First-principles data

| Crystal | Space group | Case | Method | Theoretical band gap [eV] | experiment |
|---|---|---|---|---|---|
| GaNbO4 | I-4m2 | - | HSE06@PBE | 3.8 | - |
| monoclinic HfO₂ | P2₁/c | (001) surface, 7.8 Å thick film | PBEsol | 4.3 | bulk HfO2 (monoclinic, P21/c): band gap = 6.0 eV (approximate) |
| 3C-CSi | F4̄3m | (110) surface, d_slab = 9.3 Å, hydrogen termination | PBE | 2.0 | bulk CSi (3C, F-43m): band gap = 2.36 eV (approximate) |
| PtS₄Sn | P2/m | nanosheet, 2L | PBE+D3(BJ) | 1.3 | - |
| HfS₄Sn | I4₁/a | (110) surface, 8.8 Å thick film | PBE | 1.0 | - |
| GeO₄Sn | F222 | - | revPBE+D3(BJ) | 0.9 | - |
| CdMg₃Se₄ | P4̄3m | - | HSE06 | 2.9 | - |
| zincblende CdS | - | (110) surface, 8.2 Å thick film | HSE06@PBE | 2.5 | bulk CdS (sphalerite, F-43m): band gap = 2.4 eV |
| Ca3Zn6As3Bi2P | P31m | - | PW91 | 0.0 | - |
| rock-salt SnSe | Fm-3m | (110) surface, 8.4 Å film | HSE06 | 1.2 | bulk SnSe (Pnma): band gap = 0.9 eV (indirect) |
| Al₂AsP | R3m | (112̄0) surface, 7.9 Å thick film | HSE06@PBE | 2.0 | - |
| Ge-III | - | (001) surface, d_slab = 7.0 Å, hydrogen termination | HSE06@PBE | 2.2 | - |
| AlAs₅Ga₂In₂ | R3m | - | r2SCAN | 0.5 | - |
| Pb₃S₂Se₃Sn₂ | R3̄m | (112̄0) surface, 4.3 Å thick film | PBEsol | 1.4 | - |
| MgO | - | - | B3LYP | 6.7 | band gap = 7.8 eV (direct) |
| O₅Ta₂ | - | slab cut parallel to the (010) plane, thickness t ≈ 13 Å | PBEsol | 0.9 | - |
| α-PbF2 | Pnma | - | PBE | 4.3 | PbF2 (cubic, Fm-3m): band gap = 5.0 eV |
| As₃Ga₂In₂P | Pmm2 | - | r2SCAN | 0.5 | - |
| BP | P6̄m2 | - | LDA | 0.5 | BP (F-43m): band gap = 2.0 eV (300 K) |
| Cs₂O | R3̄m | (112̄0) surface, 10.7 Å thick film | r2SCAN | 0.8 | Cs2O (R-3m): band gap = 2.1 eV (n-type, approximate) |
| CdCl₄Zn | C2/m | - | HSE06@PBE | 5.0 | - |
| Ge₂N₂O | Cmc2₁ | - | r2SCAN | 3.3 | - |
| cinnabar HgTe | - | (101̄0) surface, 11.0 Å thick film | HSE06@PBE | 1.4 | bulk HgTe (F-43m): band gap = 0 eV (a semimetal, at an unstated temperature) |
| HgTe₂Zn | R3m | (112̄0) surface, 6.6 Å thick film | LDA | 1.1 | - |
| Hf₂N₂O | C2/c | (001) surface, 9.6 Å thick film | r2SCAN | 1.0 | - |
| CdHgTe2 | P-4m2 | - | HSE06 | 0.6 | - |
| NbSe₄W | C2/m | nanosheet, layer number N = 1 | r2SCAN | 0.0 | - |
| PdSb₂ | C2/c | (001) surface, 12.0 Å thick film | HSE03 | 0.0 | bulk PdSb2 (Pa-3): band gap = 0 eV (a metal, no gap) |
| AlGaN₂ | P3m1 | - | HSE06@PBE | 4.1 | - |
| AlIn₂NP₂ | P3m1 | - | HSEsol | 0.0 | - |
| In₂PSb | P3m1 | (112̄0) surface, 8.7 Å thick film | PBEsol | 1.1 | - |
| AlIn₂Sb₃ | P3m1 | (112̄0) surface, 6.8 Å thick film | HSE06@PBE | 0.7 | - |